{"formula": "Y2AlInN4", "sg": "I-4m2", "xc": "DFT-PBE", "remark": "doubtful", "CBM effective mass [m0]": 0.41}
{"formula": "HfGeTi2O8", "sg": "Pmm2", "case": "[010]–[001] shear strain: +1.5%", "xc": "PBE+D3(BJ)", "CBM effective mass [m0]": 0.56}
{"formula": "ScGe2SbS5", "case": "two-dimensional (2D) nanosheet, +1% equibiaxial in-plane strain", "xc": "hybrid DFT (HSE06)", "remark": "doubtful", "E_vac − E_VBM [eV]": 6.7}
{"formula": "CoCuAl", "sg": "Pm", "xc": "SevenNet-l3i5 (machine-learned potential)", "V/N [Å3/atom]": 12}
{"formula": "TaMoSeSTe2", "sg": "P3m1", "xc": "rev-vdW-DF2", "formation energy from the elements [eV atom⁻¹]": -0.5}
{"formula": "Ba3GeSe4", "sg": "P4/mmm", "xc": "DFT-PBEsol", "Debye temperature from elastic constants [K]": 220.1}
{"formula": "Cs2PtC2", "sg": "P-3m1", "xc": "DFT-PBE", "min. optical phonon freq. at Γ (imag. as negative) [1/cm]": 25.69}
{"formula": "Ba2Zn3As2O2", "sg": "I4/mmm", "case": "keeping the Sr2Zn3As2O2 lattice", "xc": "hybrid DFT (HSE06)", "computed bandgap energy [eV]": 0.9}
{"formula": "zinc-blende GaAs", "sg": "F-43m", "xc": "hybrid DFT (HSE06)", "computed bandgap energy [eV]": 1.0, "measured": "band gap = 1.42 eV (zincblende, 300 K, spectroscopic ellipsometry)"}
{"formula": "GaAlBP3", "sg": "C2221", "case": "[010]–[001] shear strain: +4.5%", "xc": "PW91", "directionally averaged hole effective mass (harmonic mean) [m0]": 0.359}
{"formula": "NbSi3C2Ge2", "sg": "P3m1", "xc": "DFT-PBEsol", "mass density [g/cm³]": 4.607, "average nearest-neighbour interatomic distance [Å]": 2.039, "lattice parameter along the a axis [Å]": 3.376, "cell parameter along the c axis [Å]": 12.65, "average Nb-site bond length (3 nearest neighbors) [Å]": 2.110}
{"formula": "zircon-type BNbO4", "xc": "DFT-PBEsol", "V/N [Å3/atom]": 9, "measured": "volume = 8.81 Å³/atom (diffraction)"}
{"formula": "La2PdAuSi4", "sg": "Amm2", "xc": "DFT-PBEsol", "V/N [Å3/atom]": 20}
{"formula": "HfWN2", "sg": "P-6m2", "xc": "LDA (VWN)", "computed bandgap energy [eV]": 0.0}
{"formula": "WC-type tantalum monoarsenide", "case": "-1.5% (0001) biaxial strain", "xc": "PET-MAD-S 1.6 (machine-learned potential)", "min. optical phonon freq. at Γ (imag. as negative) [1/cm]": 240.6}
{"formula": "Ba3Ti2SnO9", "sg": "P4/mmm", "xc": "PBE0", "computed min. direct gap [eV]": 4.082}